First-principles data

SnO2 (P3221) by PBEsol+D3 (remark: doubtful: it includes the strain energy of another functional's geometry) -> enthalpy of formation -1.41 eV/atom [measured: SnO2 (tetragonal, P42/mnm): formation enthalpy = -580.7 kJ/mol (298 K)]
tetragonal Al3In2Ga3N8 (#81) by PBE+D3(BJ) (remark: doubtful: it includes the strain energy of another functional's geometry) -> enthalpy of formation -0.66 eV/atom
cubic YCu (#221) by DFT-LDA (remark: doubtful: it includes the strain energy of another functional's geometry) -> enthalpy of formation -0.23 eV/atom [measured: formation enthalpy = -39 kJ/mol, or -0.2 eV/atom]
monoclinic OsSbS (#14) by r²SCAN (remark: doubtful: it includes the strain energy of another functional's geometry) -> enthalpy of formation -0.35 eV/atom